DFT results

With DFT-r2SCAN, we obtain for Cd2 In1 Pd1 [P6$_3$/mmc] an atomic volume of 20.2 Å^3/atom.

Experiment gives Al3 Ga1 O6 (alloy, R-3c) a band gap of 7.88 eV (film, XPS energy-loss onset). Calculations on Al3 Ga1 O6 [Pna2$_1$] with DFT-HSE06 yield a theoretical minimum direct energy gap of 5.93 eV, a crystal density of 4.46 g/cm³ and a decomposition energy ΔE$_d$ (compound minus competing phases) of 20 meV atom⁻¹.

With DFT-r2SCAN, we obtain for a neutral S monovacancy (VS) in Na1 S4 Si1 Sr4 [C2] (S-rich) a ΔE$_f$ of 4.83 eV.

With DFT-r2SCAN, we obtain for Cu2 Mn1 Pd8 [C2/m] a shear modulus G of 55 GPa and a Young's modulus (Y) of 150 GPa.

With RPA, on RPBE's structures, we obtain for the (001) Ge2 Pd2 Sr1 surface [I4/mmm] (sites: 2) a ΔE_H* (RPA) of -0.21 eV, a RPA adsorption energy of CO of -0.61 eV and an atomic hydrogen adsorption energy minus CO adsorption energy within the random-phase approximation (RPA) of 0.40 eV.

Calculations on Cr23 O72 Ru1 [Pm] with r²SCAN+rVV10 yield an atomic volume of 13.8 Å^3/atom.

Calculations on the (10$\bar{1}$4) Ge1 Te1 Th2 surface [R$\bar{3}$m] with DFT-r2SCAN yield a workfunction of 3.17 eV.

Experimentally, Mg1 O5 Te2 (Pbcn) has a volume of 14.44 Å³/atom (295 K, diffraction). With DFT-r2SCAN, we obtain for Mg1 O5 Te2 [P4$_2$/nbc] an atomic volume of 14.9 Å^3/atom.